| Compound | Space group | System | Theory | Remark | Result | experiment |
|---|---|---|---|---|---|---|
| CdHgSTe | Cm | shear strain of +3.6% between the [010] and [001] directions | r2SCAN meta-GGA | - | average nearest-neighbor distance 2.617 Å; minimum first-shell distance around S 2.530 Å; longest S bond length in the first coordination shell 2.656 Å | - |
| Au5GeSb | P4/mmm | - | DFT-LDA | - | E_form 0.04 eV/atom | - |
| YZr3 | Pmm2 | - | rev-vdW-DF2 | doubtful: the average over energy may be far from the value at the Fermi level itself, and can even change the other way | DOS within ~0.2 eV of EF 0.946 states/eV per atom; mean Fermi velocity ⟨vF⟩ 2.603 10⁵ m/s | - |
| Ni2CuIn | P4/mmm | - | r2SCAN meta-GGA | - | lattice parameter along the a axis 3.818 Å; unit-cell edge length c 3.541 Å; D_calc 9.513 g/cm³; average nearest-neighbor distance 2.604 Å; average nearest-neighbor distance around Ni (CN = 12) 2.636 Å | - |
| SrGa4 | Fmmm | - | r2SCAN meta-GGA | - | theoretical electronic band gap 0.00 eV | - |
| silver antimony disulfide | Pnma | - | MACE-MPA-0+D3(BJ) (machine-learned potential) | - | volume per atom 23.1 Å^3/atom | AgSbS2 (C2/c): volume = 23.17 Å³/atom (diffraction) |
| YCu2Al | R-3m | - | PET-MAD-S 1.6 (machine-learned potential) | - | E_form -0.38 eV/atom | - |
| MgZn3S2Se2 | Fmm2 | in the MgCd3S2Se2 lattice | HSE06 hybrid DFT | - | theoretical lowest direct bandgap 2.219 eV | - |